First-principles data

* wurtzite aluminium arsenide, lattice parameters set to GaAs values: DFT-HSE06 theoretical smallest direct gap 2.557 eV [measured: unstrained AlAs (cubic, F-43m): smallest direct gap = 2.95 eV]
* Si2GeO6 in C222, #21, +1% (100) biaxial strain: HSE06@PBE theoretical smallest direct gap 6.493 eV
* calcium difluoride (CaF2) in Pmc2_1, #26, [100], [010] shear strain component = +2.25%: HSE06@PBE theoretical smallest direct gap 8.943 eV [measured: unstrained CaF2 (Fm-3m): smallest direct gap = 12.1 eV (far-UV reflectance)]
* cadmium thiogallate (CdGa2S4), -1.5% strain applied along the [100] axis: HSE06@PBE theoretical smallest direct gap 3.136 eV [measured: unstrained CdGa2S4 (thiogallate, I-4): smallest direct gap = 3.25 eV (300 K, forbidden transition, optical)]
* ordered AlSb0.75P0.25 in P-43m, #215: HSE06@PBE theoretical smallest direct gap 1.540 eV
* CaHfO2S in P4/mmm, at 9 GPa: PBE0@PBE theoretical smallest direct gap 4.773 eV
* In3GaAl2N6 in Cm, #8, -1% strain applied along the [100] axis: DFT-PBEsol theoretical smallest direct gap 0.706 eV
* PbZnO2 in P21/m: DFT (LDA) theoretical smallest direct gap 1.550 eV
* In3Al3PAs5 in P3m1: HSE06@PBE theoretical smallest direct gap 1.131 eV
* zincblende zinc monosulfide in F-43m, #216, (111) biaxial strain, ε_∥ = +1%, ε_⊥ = 0: HSE06@PBE theoretical smallest direct gap 3.271 eV [measured: unstrained ZnS (zinc-blende, F-43m): band gap = 3.67 eV (298 K, direct, optical absorption)]
* chalcopyrite magnesium silicon nitride, +2% strain applied along the [110] axis: DFT-PBEsol theoretical smallest direct gap 3.545 eV [measured: MgSiN2 (Pna21): smallest direct gap = 6.35 eV (film, optical transmittance)]
* Y2OTe2 in P-6m2, #187, +2% strain applied along the [0001] axis: DFT-HSE06 theoretical smallest direct gap 1.351 eV
* Nb2Mo2O11 in R-3m, #166: HSEsol theoretical smallest direct gap 3.446 eV
* ordered AlP0.75As0.25 in Pmm2, #25: HSE06@PBE theoretical smallest direct gap 2.128 eV
* LaSnAlTiO6 in F-43m, +2% uniaxial strain along [111]: DFT-PBE (remark: doubtful: the cell's symmetry or starting geometry may have kept it from a lower structure) theoretical smallest direct gap 2.135 eV
* ordered Ga0.5Al0.5Sb in R3m, #160: LAK theoretical smallest direct gap 0.586 eV
* c-elemental silicon, at p = 3 GPa: DFT-PBE theoretical smallest direct gap 2.570 eV [measured: Si (diamond, Fd-3m) at ambient pressure: smallest direct gap = 3.4 eV (approximate)]
* InBNAs in P-6m2, #187: PBE+D3(BJ) theoretical smallest direct gap 0.700 eV
* InGa5N6 in P3m1: DFT-HSE06 theoretical smallest direct gap 2.136 eV
* cubic sodium metatantalate in Pm-3m, #221: PBE0@PBE theoretical smallest direct gap 5.538 eV [measured: NaTaO3 (orthorhombic perovskite, Pnma): band gap = 4.0 eV]
* ordered In1.5Ga0.5O3 in R3, #146, [0001], [11-20] shear strain component = +1.2%: HSE06@PBE theoretical smallest direct gap 2.686 eV
* rocksalt potassium bromide in Fm-3m, #225: AM05 theoretical smallest direct gap 4.414 eV [measured: band gap = 7.3 eV (300 K)]
* InGa4AlN6 in P3m1, #156, -3% strain applied along the [0001] axis: DFT-PBEsol theoretical smallest direct gap 1.254 eV
* ordered In0.75Ga0.25Se, freestanding sheet: DFT-PBEsol theoretical smallest direct gap 1.767 eV
* Ba4HfSnO8 in C2/m, #12: WC theoretical smallest direct gap 3.232 eV
* W2MoO9 in Cmmm, #65, -1% (001) biaxial strain: DFT-PBEsol theoretical smallest direct gap 1.055 eV
* A-type yttrium sesquioxide in P-3m1, #164: GW (G₀W₀@PBE) theoretical smallest direct gap 5.789 eV [measured: Y2O3 (Ia-3): band gap = 5.6 eV (approximate value)]
* wurtzite cadmium monosulfide in P6_3mc, #186, (0001) biaxial strain, ε_∥ = +3%, ε_⊥ = 0: HSE06@PBE theoretical smallest direct gap 1.815 eV [measured: unstrained CdS (P63mc): band gap = 2.4 eV (bulk)]
* Na6PBi in P-6m2, #187, +1.5% (0001) biaxial strain: DFT-r2SCAN theoretical smallest direct gap 0.365 eV
* Zn3InGaO6 in R3m: DFT-r2SCAN theoretical smallest direct gap 0.868 eV
* ordered Sn0.5Ge0.5Se0.5Te0.5 in Pmn2_1, #31, +1.5% (010) biaxial strain: PBE0 theoretical smallest direct gap 1.519 eV
* NaZnCO3F in P-6m2, #187, at p = 4 GPa: DFT (LDA) theoretical smallest direct gap 2.382 eV